Calculated properties

ordered InAs0.75Sb0.25 (Cm, No. 8), under uniaxial strain of +1.6% in the [100] direction, other dimensions fixed | DFT-PBEsol | total energy per atom referenced to zero strain: 2.200 meV atom⁻¹ | axial stress under uniaxial loading (tensile positive): 1.480 GPa
CdCl2-type NiCl2 (R-3m, No. 166), -1% (0001) biaxial strain | hybrid DFT (HSE06) | net spin moment: 0.7 μB/atom
vacancy-ordered double perovskite Cs2TeCl6 (Fm-3m, No. 225), +1% (001) biaxial strain | DFT (r2SCAN) | calculated band-gap energy: 2.9 eV; vs experiment: unstrained Cs2TeCl6 (Fm-3m): optical gap = 2.51 eV (powder, optical absorption edge)
ScZnAlO4 (R3m, No. 160), -1.2% (0001) biaxial strain | DFT-PBEsol | out-of-plane strain normal to (0001): 1.031 %
MgSO (R3, No. 146) | MACE-MPA-0 (machine-learned potential) | E_form: -1.5 eV/atom
Li2FeHfF8 (I-4, No. 82) | DFT (r2SCAN) | calculated gap between occupied and unoccupied bands at the sampled k-points (may overestimate the band gap, reported as 0 below 0.1 eV): 1.14 eV
ZnCr2O4 (Fd-3m, No. 227), -1.2% (001) biaxial strain | DFT-PBEsol (remark: not the ground state) | density: 5.478 g/cm3 | avg. NN distance rNN: 1.964 angstrom | minimum first-shell distance around Zn: 1.960 angstrom | largest Zn–ligand distance in the first coordination shell: 1.960 angstrom | out-of-plane strain normal to (001): 1.345 %; vs experiment: unstrained ZnCr2O4 (cubic, Fd-3m): density = 5.3 g/cm³ (288 K)
Al3Nb3N8 (Pm, No. 6), at the lattice parameters of Al3V3N8 | DFT-PBEsol | avg. NN distance rNN: 1.860 angstrom | average distance from the Nb site to its 4 nearest neighbors: 1.920 angstrom
wurtzite CuCl, uniaxial strain ∥ [1-100]: -0.8% | DFT-PBE | atomic volume: 20 Å³ per atom; vs experiment: unstrained CuCl (P63mc): volume = 21.25 Å³/atom (diffraction)
4H-ZnS (P63mc), -2.25% biaxial strain in the (0001) plane, other dimensions held | DFT-PBEsol | avg. NN distance rNN: 2.284 angstrom | minimum first-shell distance around Zn: 2.284 angstrom | largest Zn–ligand distance in the first coordination shell: 2.295 angstrom
ordered Sn0.5Ge0.5 (I-4m2, No. 119) | DFT-PBEsol | atomic volume: 23 Å³ per atom
Ba2FeTaO6 (P4/mmm, No. 123) | WC (remark: not the ground state) | electronic DOS in a window of about ±0.2 eV centered on the Fermi energy: 0.223 states/eV per atom | spin polarisation in the vicinity of the Fermi level: -59.22 % | highest spin moment of any atom: 3.374 Bohr magnetons
SnSe, sheet, +2.25% biaxial strain in its plane | HSEsol | calculated direct band gap: 1.524 eV
Au3PdCu4Sn4 (Amm2, No. 38), uniaxial strain ∥ [100]: -2.25% | DFT-PBEsol (remark: doubtful) | total energy per atom referenced to zero strain: 4.345 meV atom⁻¹
Li4ZrCO6 (C2), on the lattice of Li4TiCO6 | PBE0 | calculated direct band gap: 6.921 eV
HfTaNbC3 (P3m1, No. 156) | DFT-PBEsol | electronic DOS in a window of about ±0.2 eV centered on the Fermi energy: 0.278 states/eV per atom